Crystal; Symmetry; System; Functional; Result; experiment
Zr2SnO6; P21/c; -; r2SCAN+rVV10; "mass per unit volume 6.19 g/cm3; energy relative to the most stable decomposition products 30 meV per atom; cohesion energy 6.77 eV atom⁻¹"; -
chalcopyrite InAlAs2; -; light: sun, lifetime: 1, gap: HSE06, bands: semilocal; HSE06, with r2SCAN's spin-orbit correction; calculated energy gap of the cell's light-absorbing material 1.48 eV; -
LiMnO2; I-42d; (114) surface; r2SCAN meta-GGA; surface energy σ 0.67 J m-2; -
Ba2Mg(NH2)6; R-3; (01-15) slab; r2SCAN meta-GGA; surface energy σ 0.15 J m-2; -
Cu2NiIn; P3m1; -; r2SCAN meta-GGA; net spin moment 0.00 Bohr magnetons per atom; -
Sr2Ag2O3; Cc; -; r2SCAN meta-GGA; atomic volume 19.1 Å³/atom; -
La3Sn; Cmcm; -; r2SCAN meta-GGA; E_form -0.54 eV atom⁻¹; -
Cs3Al3Si20; Pm-3n; no spin; LAK; atomic volume 22.6 Å³/atom; -
ScRuSn; I4/mmm; -; the learned potential PET-MAD, at its own relaxed structure and not DFT's; "mean atomic volume of the MLFF-optimized structure 20.51 Å³/atom; formation energy ΔEf with structures relaxed and evaluated by a machine-learned interatomic potential -0.617 eV atom⁻¹; energy relative to competing phases from a machine-learning potential at its own optimized geometries -8 meV per atom"; -
MgHgTe2; I-42d; (110) slab; r2SCAN+rVV10; surface energy σ 0.35 J m-2; -
magnesium diarsenate; Fd-3m; -; r2SCAN meta-GGA; atomic volume 9.6 Å³/atom; Mg2As2O7 (C2/m): volume = 11.77 Å³/atom (diffraction)
V4WO9; P-1; -; r2SCAN+U; bulk modulus 114 GPa; -
In2GeSe2; P-3m1; -; r2SCAN+rVV10; "mass per unit volume 5.44 g/cm3; energy relative to the most stable decomposition products 2 meV per atom; cohesion energy 3.47 eV atom⁻¹"; -
Ru2WO6; P2/c; -; r2SCAN meta-GGA; calculated band gap 0.17 eV; -
Ba3MoS6; Pbcn; -; r2SCAN meta-GGA; net spin moment 0.00 Bohr magnetons per atom; -
CuTiO2; P-1; -; r2SCAN+U; E_form -2.24 eV atom⁻¹; -
Mo3N4; P-31m; -; r2SCAN meta-GGA; E_form -0.50 eV atom⁻¹; -
Sb4Se5S; P21/c; -; r2SCAN+rVV10; "mass per unit volume 5.52 g/cm3; energy relative to the most stable decomposition products 1 meV per atom; cohesion energy 3.07 eV atom⁻¹"; -
ScVAsSe2; C2/m; -; r2SCAN+rVV10; calculated band gap 0.00 eV; -
AgHf2O3(BO3); P21/c; -; HSE06 hybrid DFT; net spin moment 0.00 Bohr magnetons per atom; -
Ni3Pt4; R3; -; r2SCAN meta-GGA; bulk modulus 217 GPa; -
SrCaCrTiO6; P42/n; -; r2SCAN+U; bulk modulus 191 GPa; -
LaSc2NbS6; R-3m; -; r2SCAN+rVV10; "largest atomic magnetic moment 0.79 μB; magnetisation μ0M 0.00 T; E(lowest non-FM order) − E(FM) -11 meV per magnetic atom"; -
Fe7Co8Sn; R-3m; -; r2SCAN meta-GGA; E_form -0.17 eV atom⁻¹; -
yttrium metaborate; C2/c; -; HSE06 hybrid DFT; calculated direct band gap 7.67 eV; -
Lu2CoRu3; R-3m; (0001) slab; r2SCAN meta-GGA; surface energy σ 2.09 J m-2; -
SrHfSnS5; P21/c; -; r2SCAN meta-GGA; E_form -1.37 eV atom⁻¹; -
HfCuAg2; P4/nmm; -; r2SCAN meta-GGA; "mass per unit volume 11.16 g/cm3; energy relative to the most stable decomposition products 36 meV per atom; cohesion energy 4.06 eV atom⁻¹; electronic density of states at the Fermi level N(EF) 0.40 per eV per atom"; -
Cs2RbScF6; Fm-3m; -; the RPA on the bulk modulus (on r2SCAN's orbitals); RPA bulk modulus 38 GPa; -
Cs2LaF5; Pnma; (101) surface; r2SCAN meta-GGA; surface energy σ 0.25 J m-2; -
TaWO5; C2/c; -; r2SCAN+U; net spin moment 0.00 Bohr magnetons per atom; -
Mn3Cu2; I4/mmm; -; r2SCAN meta-GGA; bulk modulus 109 GPa; -